First-principles data

TiGe (P63mc), on the lattice of SnGe by DFT-r2SCAN -> lowest optical-branch frequency at the BZ center (negative for an imaginary mode) 63.68 cm⁻¹
hexagonal La<sub>2</sub>Ni<sub>8</sub>ZnGa (P-6m2, #187) by MACE-MPA-0 (machine-learned potential) (remark: without LO-TO splitting) -> highest-frequency Γ mode without LO–TO splitting 279 cm⁻¹
orthorhombic Ni<sub>2</sub>GeSi (Pmm2, #25) by DFT-PBEsol -> unit-cell edge length a 3.161 Å, unit-cell parameter b 3.213 Å, lattice parameter c 4.754 Å, crystal density 7.502 g cm⁻³, mean nearest-neighbour distance 2.343 Å, min. Ni–1NN distance 2.312 Å
cubic CSiO<sub>4</sub> (F-43m, #216) by MACE-MPA-0 (machine-learned potential) -> longitudinal acoustic velocity (polycrystalline average) 11.40 km s⁻¹, aggregate shear-wave velocity V<sub>S</sub> 5.748 km s⁻¹, Θ<sub>D</sub> (elastic) 806.4 K
orthorhombic La<sub>2</sub>AlInGeSi (Imm2, #44), +0.75% strain applied along the [100] axis by PET-OMat-S (machine-learned potential) -> E<sub>strain</sub> 0.307 meV atom⁻¹, σ<sub>uniaxial</sub> (tensile > 0) 0.509 GPa
orthorhombic LaSO (Cmce, #64), -2.25% biaxial strain parallel to (001), zero out-of-plane strain by DFT-r2SCAN -> E<sub>strain</sub> 14.39 meV atom⁻¹, average in-plane stress (σ<sub>xx</sub> + σ<sub>yy</sub>)/2 (tensile > 0) -5.316 GPa
hexagonal LiGaGe (P6<sub>3</sub>mc, #186), +1% isotropic strain within the (0001) plane by rSCAN (remark: doubtful) -> density of states within about 0.2 eV of the Fermi energy 0.034 states/eV per atom
wurtzite MgTe (P63mc), -1.5% biaxial strain in the (0001) plane by optB88-vdW -> lowest optical-branch frequency at the BZ center (negative for an imaginary mode) 44.86 cm⁻¹
orthorhombic SnGeO<sub>4</sub> (Pnc2, #30) by DFT-HSE06 -> theoretical band gap 3.2 eV
trigonal SiC (P3m1, #156), +3% strain applied along the [0001] axis by DFT-PBEsol (remark: without LO-TO splitting) -> highest-frequency Γ mode without LO–TO splitting 873 cm⁻¹; vs expt.: unstrained SiC (3-layer polytype, F-43m): highest zone-centre phonon = 795 cm⁻¹ (Raman)
monoclinic LiPO<sub>2</sub>H<sub>2</sub> (C2/m, #12) by PBE+D4 -> mean atomic volume 12 Å³/atom; vs expt.: volume = 12.86 Å³/atom (293 K, diffraction)
rhombohedral ScInGaAlO<sub>6</sub> (R3, #146), -1.5% isotropic strain within the (0001) plane by rev-vdW-DF2 -> theoretical direct band gap 3.300 eV
MoP (P-6m2), -2.4% biaxial strain in the (0001) plane by optB88-vdW (remark: without LO-TO splitting) -> highest-frequency Γ mode without LO–TO splitting 407 cm⁻¹; vs expt.: unstrained MoP (P-6m2): highest zone-centre phonon = 409 cm⁻¹ (single crystal, Raman at room temperature)
rock-salt GaAs by SCAN -> mean atomic volume 19 Å³/atom; vs expt.: GaAs (F-43m): volume = 22.59 Å³/atom (diffraction)
rhombohedral AlBr<sub>3</sub> (R-3, #148), with the lattice vectors of CrBr<sub>3</sub> by rev-vdW-DF2 -> mean nearest-neighbour distance 2.510 Å, mean bond length between the Al site and its 6 nearest neighbours 2.511 Å
cubic TiTaFe<sub>2</sub> (Fm-3m, #225) by DFT-r2SCAN (remark: doubtful) -> Θ<sub>D</sub> (elastic) 412.8 K